Computed values

| formula | symmetry | case | measured | functional | remark | result |
|---|---|---|---|---|---|---|
| NbGaBa2O6 | P4/mmm | N_O (next to 1 Ga and 1 Nb), 1 in 24 | - | SevenNet-l3i5 (machine-learned potential) | - | substitution energy 4.45 eV |
| Mg4La2IrRh | Amm2 | (010) surface, 10.4 Å film | - | HSE12s | - | work function φ 3.09 eV |
| tetragonal TiCaO3 perovskite | - | - | volume = 11.76 Å³/atom (298 K, diffraction) | r²SCAN | - | volume per atom 11.2 A^3/atom |
| WUB4 | Cmmm | - | - | AM05 | doubtful | maximum local spin moment 0.409 μB |